{"formula": "rhombohedral PdIn2", "sg": "R3m", "xc": "PW91", "calculated band gap [eV]": 0.0}
{"formula": "LiAg3", "sg": "I4/mmm", "case": "+1% biaxial strain in the (001) plane", "xc": "PBEsol", "calculated band gap [eV]": 0.0}
{"formula": "orthorhombic GeSi2O6", "sg": "C222", "xc": "HSE06@PBE", "calculated band gap [eV]": 6.6}
{"formula": "trigonal Cd6S5Te", "sg": "P3m1", "case": "(0001)-plane biaxial strain: -1.5%", "xc": "PBEsol", "calculated band gap [eV]": 0.0}
{"formula": "SiGe", "sg": "Cm", "xc": "PBE0@PBE", "calculated band gap [eV]": 1.6, "experiment": "Si0.5Ge0.5 (alloy, amorphous): optical gap 1.43 eV (film, hydrogenated a-Si,Ge:H, about 50 at.% Ge, magnetron sputtered, Tauc plot)"}
{"formula": "rhombohedral double perovskite Ba2BiTaO6", "xc": "HSE06@PBE", "calculated band gap [eV]": 3.7, "experiment": "Ba2BiTaO6 (R-3): band gap 3.2 eV (film, 40 nm, optical absorption)"}
{"formula": "In2Ga3Sb5", "sg": "I-4m2", "case": "+2.4% biaxial strain in the (001) plane, other dimensions held", "xc": "PBEsol", "calculated band gap [eV]": 0.0, "experiment": "unstrained Ga0.6In0.4Sb (alloy, F-43m): band gap 0.4 eV (polycrystal, 300 K, electrical and optical)"}
{"formula": "Ag6InSn", "sg": "P4/mmm", "case": "-4.5% biaxial strain in the (001) plane", "xc": "LDA", "calculated band gap [eV]": 0.0}
{"formula": "monoclinic sodium azide", "case": "under an applied pressure of 1.5 GPa", "xc": "GLLB-SC", "calculated band gap [eV]": 6.5}
{"formula": "PbGe2Se3", "sg": "P-3m1", "xc": "HSE06", "calculated band gap [eV]": 0.4}
{"formula": "orthorhombic HfSO5", "sg": "Pnma", "xc": "PBEsol", "calculated band gap [eV]": 4.1}
{"formula": "monoclinic NbCr3O8", "sg": "Pm", "xc": "r2SCAN+rVV10", "calculated band gap [eV]": 0.0}
{"formula": "HfZrTi2O8", "sg": "Pm", "case": "+1.6% biaxial strain in the (001) plane, other dimensions held", "xc": "PBE+U", "calculated band gap [eV]": 3.5}
{"formula": "triclinic Sb2Ga3AlP6", "sg": "P1", "xc": "HSE06@PBE", "calculated band gap [eV]": 0.4}
{"formula": "rhombohedral Ag2Li2Ta3NbO12", "sg": "R3", "xc": "PBEsol", "calculated band gap [eV]": 2.0}
{"formula": "WMoO6", "sg": "P4/nmm", "xc": "LDA", "remark": "doubtful: so small a gap may close between the k-points", "calculated band gap [eV]": 0.0}
{"formula": "YInS2Cl2", "case": "nanosheet", "xc": "HSE06@PBE", "calculated band gap [eV]": 4.0}
{"formula": "hexagonal In2TeSe", "sg": "P-6m2", "xc": "HSE06", "calculated band gap [eV]": 0.7}
{"formula": "LiBaF3", "sg": "Pm-3m", "xc": "HSE06@PBE", "calculated band gap [eV]": 8.8, "experiment": "optical gap 10.08 eV (single crystal, VUV absorption edge)"}
{"formula": "rhombohedral HgGaTe2", "sg": "R-3m", "xc": "RPBE", "calculated band gap [eV]": 0.0}
{"formula": "diamond (carbon)", "case": "(001)-plane biaxial strain: -1%", "xc": "PBE+D4", "calculated band gap [eV]": 4.0, "experiment": "unstrained C (diamond, Fd-3m): band gap 5.45 eV"}
{"formula": "cubic cesium cadmium bromide", "xc": "HSE06", "calculated band gap [eV]": 1.9, "experiment": "CsCdBr3 (P63/mmc): optical gap 4.1 eV (experimental value quoted from earlier work)"}
{"formula": "mercury indium sulfide thiospinel", "xc": "PBEsol", "calculated band gap [eV]": 0.4, "experiment": "band gap 2.0 eV (spinel)"}
{"formula": "W2Se3Te", "case": "nanosheet", "xc": "PBE0@PBE", "calculated band gap [eV]": 2.5}
{"formula": "cubic AgMnF4", "sg": "P-43m", "xc": "revPBE", "calculated band gap [eV]": 0.0}
{"formula": "CsCl-type silver chloride", "xc": "GFN1-xTB (tight binding)", "calculated band gap [eV]": 1.4, "experiment": "AgCl (Fm-3m): band gap 3.2 eV (298 K)"}
{"formula": "rhombohedral Cs2TiCl3Br3", "sg": "R3m", "case": "under an applied pressure of 1.5 GPa", "xc": "PBE", "calculated band gap [eV]": 1.6}
{"formula": "monoclinic RuPtNi2Si4", "sg": "Pm", "xc": "PBEsol", "calculated band gap [eV]": 0.0}
{"formula": "tetragonal Pb2ZrTiO6 (PZT 50/50)", "sg": "P4mm", "case": "(001)-plane biaxial strain: -2%", "xc": "HSE06", "calculated band gap [eV]": 3.0}
{"formula": "Mg3CuO4", "sg": "Pm-3m", "case": "+1% biaxial strain in the (001) plane, other dimensions held", "xc": "optB88-vdW", "calculated band gap [eV]": 0.0}
{"formula": "trigonal Mo2SeS3", "sg": "P3m1", "case": "(0001)-plane biaxial strain: -0.8%", "xc": "HSE06@PBE", "calculated band gap [eV]": 1.3, "experiment": "Mo2SeS3 (alloy, P63/mmc): optical gap 1.79 eV (1 layer, photoluminescence)"}
{"formula": "trigonal ZrPbS4", "sg": "P3m1", "xc": "rSCAN", "calculated band gap [eV]": 0.5}